Computed values

marcasite FeTe2 (Pnnm)
functional: r²SCAN
density of states within about 0.4 eV of the Fermi level: 0.106 states/eV per atom

(100) monoclinic Ti5VN6 surface (C2/m), 18.8 Å thick
functional: r²SCAN
work function: 2.86 eV

(101) tetragonal LaFe2P2 surface (I4/mmm), 3.6 Å thick
functional: GGA-PBEsol
remark: doubtful
work function: 4.55 eV

rhombohedral SnMgSe2 (R-3m)
functional: GGA-PBE
lattice constant a: 4.100 Å
lattice constant c: 20.30 Å
density: 5.072 g/cm³
mean distance to the nearest neighbour: 2.857 Å
mean distance from Sn to its 6 nearest neighbours: 3.027 Å

CoFe, (001) slab, ~8 Å thick ({110} of the parent cubic lattice)
functional: r²SCAN
work function: 4.92 eV

Al2CO (R3m), (11-20) surface, 9.7 Å film
functional: GGA-PBEsol
surface energy: 1.44 J/m2

(100) tetragonal ordered Mg0.2Zn0.8S surface (I-4), 4.3 Å thick
functional: MACE-MPA-0 (machine-learned potential)
surface energy: 0.62 J/m2

HfZrSi2 (Pmn21), (100) surface, 7.5 Å film
functional: PW91
density of states within about 0.2 eV of the Fermi level: 0.441 states/eV per atom

orthorhombic CoNiSi4 (Pmmn), Al_Si (10-fold site), 1 of 16 replaced
functional: GGA-PBE
remark: doubtful: it includes the strain energy of another functional's geometry
substitution energy: -0.28 eV

Sn2SSe3 (P21/m), sheet, 3 layers
functional: r2SCAN+D3(BJ)
hole mass (harmonic mean over directions): 0.393 m_e

hexagonal KZnP (P63/mmc), neutral V_Zn, biaxial ε_∥ = -1% on (0001), 24 atoms/cell
functional: r²SCAN
remark: doubtful
net spin moment of the cell: 0.215 μB
largest spin moment on one atom: 0.025 μB

hexagonal MoSeTe (P63mc)
functional: rev-vdW-DF2
volume: 22.9 Å³/atom

(10-10) rhombohedral ordered Ga0.5In0.5N surface (R-3m), 5.4 Å thick
functional: GGA-PBEsol
mean distance to the nearest neighbour: 1.953 Å
distance between the film's outermost nuclei: 6.639 Å
shortest distance between two atoms: 1.831 Å

rhombohedral Hg6ZnSeTe6 (R3m)
functional: MACE-MPA-0 (machine-learned potential)
formation energy: -0.23 eV/atom

(100) monoclinic Cd2ZnS3 surface (C2), 18.0 Å thick
functional: PET-OMat-S+D3(BJ) (machine-learned potential)
surface energy: 0.59 J/m2

trigonal TaSiC2 (P3m1), As_C (site 3 of 6), 1 of 18 replaced
functional: GGA-PBEsol
lattice constant a: 3.200 Å
lattice constant c: 16.84 Å
mean distance from the doped site to its 4 nearest neighbours: 2.441 Å
change in volume per atom: 2.482 %

SbNbSe4 (P2/m)
functional: PBE+D3(BJ)
lattice constant a: 5.814 Å
lattice constant b: 3.669 Å
lattice constant c: 6.777 Å
density: 6.098 g/cm³
mean distance to the nearest neighbour: 2.625 Å
β of the conventional cell: 92.05 °

(11-20) CuPt-ordered InAs0.5Sb0.5 surface, 6.7 Å thick
functional: RPBE
ionization potential: 4.58 eV

SiC (R3m), under +2% of biaxial strain in the (111) plane
functional: HSE06+D3(BJ)
calculated widest gap near the Fermi level: 2.123 eV
calculated gap between filled and empty levels: 2.123 eV
lab value: unstrained SiC (6H, P63mc): band gap = 2.9 eV

monoclinic ordered MoS1.75Se0.25 (Pm), Cr_Mo (site 3 of 4), 1 of 8 replaced
functional: PBE+D3(BJ)
remark: doubtful
lattice constant a: 5.453 Å
lattice constant b: 3.150 Å
lattice constant c: 12.16 Å
mean distance from the doped site to its 6 nearest neighbours: 2.323 Å
change in volume per atom: -1.117 %

tetragonal LiO4I (I41/a), two-dimensional crystal, 4 layers thick
functional: HSE06@PBE
calculated smallest direct gap: 3.753 eV

Ag (Fm-3m), (001) surface, 12.4 Å film
functional: GGA-PBE
density of states within about 0.2 eV of the Fermi level: 0.283 states/eV per atom

(100) tetragonal SrPtGe3 surface (I4mm), 6.7 Å thick
functional: r²SCAN
density of states within about 0.2 eV of the Fermi level: 0.428 states/eV per atom

trigonal TiNbAlC (P-3m1), neutral C_i, simulation box of 32 atoms
functional: GGA-PBE
density of states within about 0.4 eV of the Fermi level: 0.394 states/eV per atom

monoclinic NbMo2S6 (Cm)
functional: GFN1-xTB (tight binding)
volume: 16.9 Å³/atom

trigonal GaAl2N3 (P-3m1), S_N (site 4 of 4), 1 of 24 replaced
functional: GGA-PBE
calculated widest gap near the Fermi level: 0.728 eV
calculated gap between filled and empty levels: 0.000 eV
lab value: GaAl2N3 (alloy, P63mc): band gap = 4.87 eV (film, optical transmittance and reflectance)

AlSb (F-43m), (110) surface, 17.6 Å film
functional: r²SCAN
ionization potential: 5.07 eV
lab value: ionisation energy = 5.22 eV ((110) face)

(100) orthorhombic HfGeO4 surface (Cmmm), 9.7 Å thick
functional: DFT-LDA
electron affinity: 7.20 eV

stannite CuZn2GaSe4, neutral Ga_Cu, simulation box of 32 atoms
functional: GGA-PBEsol
remark: doubtful
net spin moment of the cell: 0.470 μB
largest spin moment on one atom: 0.092 μB

(010) monoclinic Al2GeSiO7 surface (Cm), 3.9 Å thick
functional: r2SCAN+D3(BJ)-ATM
remark: doubtful: the cell's symmetry or starting geometry may have kept it from a lower structure
surface energy: 2.49 J/m2

Mg3CdO4 (P-43m)
functional: RPBE
formation energy: -2.19 eV/atom

HfSSe, two-dimensional crystal
functional: HSE
remark: doubtful
electron affinity: 4.75 eV